Simulation summary

[DFT-LDA] Heusler VCo2Sn, (110)-oriented surface, 4.2 Å thin film: work function = 4.88 eV
[DFT (PBE)] Pt2Si (space group I4/mmm), (100) surface, 11.9 Å film: work function = 5.21 eV [experimental value: Pt2Si (I4/mmm): work function 5.17 eV (photoemission in ultrahigh vacuum)]
[DFT (PBEsol)] PtAg3 (space group No. 221), (111)-oriented surface, 9.3 Å thin film: work function = 4.94 eV
[DFT-LDA] NaCrSSe (space group No. 160), (11-20)-oriented surface, 5.5 Å thin film: work function = 4.03 eV
[DFT (PBE)] CoNiSi4 (space group No. 166), (11-20)-oriented surface, 7.6 Å thin film: work function = 4.95 eV
[DFT (PBE)] zirconium monogermanide, slab cut parallel to the (10-10) plane, thickness of about 10 Å, with substitution of the outermost Ge by Al: work function = 4.06 eV
[DFT (PBEsol)] PtNiSi2 (space group No. 31), (100)-oriented surface, 5.2 Å thin film: work function = 4.77 eV
[r2SCAN meta-GGA] L12 VPt3, (111)-oriented surface, 6.8 Å thin film (remark: doubtful): work function = 5.17 eV
[DFT (PBE)] W2MoSi6 (space group No. 21), (001)-oriented surface, 13.2 Å thin film: work function = 4.39 eV
[DFT (PBE)] palladium, slab cut parallel to the (001) plane, slab thickness of about 10 Å: work function = 5.08 eV
[r2SCAN meta-GGA] Cr2Tl (space group No. 139), (100)-oriented surface, 4.5 Å thin film (remark: doubtful): work function = 4.28 eV
[rVV10] NbW2S6 (space group No. 8), two-dimensional (2D) nanosheet, 1-layer: work function = 5.90 eV